## Bi4SeS in P-3m1
r2SCAN+D3(BJ) results
unit-cell edge length a: 4.162 Å
c lattice constant: 23.96 Å
crystal density: 8.746 g/cm3
⟨dNN⟩: 2.964 Å

## rhombohedral AgSbTe2
PBE results
density of states within about 0.2 eV of the Fermi energy: 0.262 states/eV per atom
mean Fermi speed: 7.013 10⁵ m/s

## CdKSb in P4/nmm, under uniaxial strain of +0.75% in the [110] direction
PBEsol results
remark: doubtful
frequency of the lowest Γ-point optical mode (negative values denote imaginary frequencies): 35.27 cm⁻¹

## Co3GaN in Pm-3m
RPBE results
density of states within about 0.2 eV of the Fermi energy: 0.561 states/eV per atom
electron spin polarization in an energy window around EF: -39.04 %
largest local spin magnetic moment μ_spin: 0.974 Bohr magnetons

## CdSiAsI in P3m1
SevenNet-l3i5 (machine-learned potential) results
remark: doubtful: it includes the strain energy of another functional's geometry
formation energy: 0.25 eV/atom

## 1T-TaSe2, +2% equibiaxial strain in (0001)
rev-vdW-DF2 results
density of states within about 0.2 eV of the Fermi energy: 0.577 states/eV per atom
mean Fermi speed: 4.761 10⁵ m/s
strain energy Es: 8.122 meV per atom
mean in-plane stress (negative in compression): 2.893 GPa

## Sr6CN2Te in P4/mmm
PBE results
average volume per atom: 26.8 Å³/atom

## NbTaN2 in Cm
B3LYP results
theoretical VBM–CBM gap: 1.47 eV

## MoTiNb2O8 in Cm
LDA results
remark: not the ground state; doubtful: it includes the strain energy of another functional's geometry
formation energy: -2.73 eV/atom

## Cu2FCl in P4/mmm, P = 8 GPa
PBEsol results
change in cell volume: -7.596 %

## Zn2Cd2S3Se in P3m1
AM05+U results
direction-averaged hole mass mh (harmonic mean): 0.397 mₑ

## Al2InLa2Sb in Imm2
PBE results
formation energy: -0.56 eV/atom

## alpha-Hg3S2Cl2, P = 4 GPa
PBE+D3(BJ) results
average volume per atom: 22.3 Å³/atom
expt.: Hg3S2Cl2 (I213) at ambient pressure: volume 25.60 Å³/atom (diffraction)

## Mo2S3Te, ultrathin sheet, in-plane εxx = εyy = +1.5%
PBEsol results
E_vac − E_CBM: 4.12 eV

## BiSbS3, ultrathin sheet
MACE-MPA-0+D3(BJ) (machine-learned potential) results
remark: without LO-TO splitting
highest-frequency Γ mode without LO–TO splitting: 315 cm⁻¹

## AlTaHfC in P-6m2
r²SCAN results
crystal density: 10.86 g/cm3
⟨dNN⟩: 2.386 Å

## Li2TiTeO6 in R3
LDA results
theoretical VBM–CBM gap: 2.41 eV
expt.: Li2TiTeO6 (Pnn2): band gap 3.67 eV

## Al2ScYN4 in Cm
SevenNet-0 (machine-learned potential) results
formation energy: -1.38 eV/atom

## HfSi in Cmmm, constrained to the TiSi lattice
r²SCAN results
frequency of the lowest Γ-point optical mode (negative values denote imaginary frequencies): 170.2 cm⁻¹

## CaF2-type CoSi2
LDA results
average volume per atom: 12.3 Å³/atom
expt.: volume 12.87 Å³/atom (diffraction)

## TiZr2HfSi4 in Pmm2, P = 6 GPa
SCAN results
density of states within about 0.2 eV of the Fermi energy: 0.361 states/eV per atom

## LaP5 in P21/m, -0.75% equibiaxial strain in (001)
MACE-MPA-0+D3(BJ) (machine-learned potential) results
remark: doubtful: it relaxed to a cell whose proportions differ from the given one's by over 8%
strain energy Es: 0.958 meV per atom
mean in-plane stress (negative in compression): -1.088 GPa

## ScYO3 in P63/mmc, -1.5% equibiaxial strain in (0001)
PBE results
theoretical VBM–CBM gap: 3.22 eV
expt.: ScYO3 (phase not stated): band gap 5.8 eV (film, co-sputtered on Ge)

## BiV2LaO6 in R32
PBEsol results
density of states within about 0.2 eV of the Fermi energy: 0.609 states/eV per atom
electron spin polarization in an energy window around EF: 91.56 %
largest local spin magnetic moment μ_spin: 1.673 Bohr magnetons

## ZrGe3O8 in Cmmm
r²SCAN results
average volume per atom: 10.2 Å³/atom

## AlGa2YN4 in P-42m
PBE results
average volume per atom: 13.0 Å³/atom

## Ge5SnSiC5 in Pm
r²SCAN results
density of states within about 0.4 eV of the Fermi energy: 0.123 states/eV per atom

## ScB7N8 in Imm2
r2SCAN+D3(BJ) results
density of states within about 0.4 eV of the Fermi energy: 0.102 states/eV per atom

## Ag2ZnSiSe4 in I-4
PBE results
unit-cell edge length a: 6.005 Å
c lattice constant: 11.04 Å
crystal density: 5.216 g/cm3
⟨dNN⟩: 2.430 Å
shortest bond length from Ag to its first coordination sphere: 2.651 Å
longest center-to-vertex distance in the Ag coordination polyhedron: 2.696 Å

## HfCe3O8 in C2/m
PBEsol results
formation energy: -3.47 eV/atom

## SrCaNCl in R3m, +2.4% biaxial strain in the (0001) plane
r²SCAN results
average high-frequency dielectric constant: 4.268

## LaBiAl2O6 in P4/mmm
r²SCAN results
formation energy: -2.97 eV/atom